Calculated properties

In experiments on MgI2 (P-3m1), the volume is 34.18 Å³/atom (150 K, diffraction). Within r2SCAN+rVV10, magnesium iodide (MgI2) in R-3m is found to have an average volume per atom of 34.4 A^3/atom.
Pd12Cu3Ga in P4/mmm was studied in r2SCAN meta-GGA, where its average volume per atom equals 14.3 A^3/atom.
Sc4Co2IrCu in R-3m was studied in r2SCAN meta-GGA, where its average volume per atom equals 16.4 A^3/atom.
Within r2SCAN meta-GGA, Ti2Co2Rh2ZnAl in P-4m2 is found to have an average volume per atom of 13.2 A^3/atom.
CaPd8Al4 in I4/mmm was studied in r2SCAN meta-GGA, where its average volume per atom equals 15.7 A^3/atom.
Pd4AlSb in Pnma was studied in r2SCAN meta-GGA, where its average volume per atom equals 16.1 A^3/atom.
ScZr2Ru in Imm2 was studied in r2SCAN meta-GGA, where its average volume per atom equals 20.2 A^3/atom.
Within r2SCAN+U, Cu2FeAsO6 in P1 is found to have an average volume per atom of 9.8 A^3/atom.
ScPd5Zn2 in I4/mmm was studied in r2SCAN meta-GGA, where its average volume per atom equals 14.9 A^3/atom.
Within r2SCAN+rVV10, LiAt in P63mc is found to have an average volume per atom of 35.4 A^3/atom.
Within r2SCAN meta-GGA, Pd2GeSb in P21/c is found to have an average volume per atom of 18.4 A^3/atom.
TiNi5Zn2 in I4/mmm was studied in r2SCAN meta-GGA, where its average volume per atom equals 11.5 A^3/atom.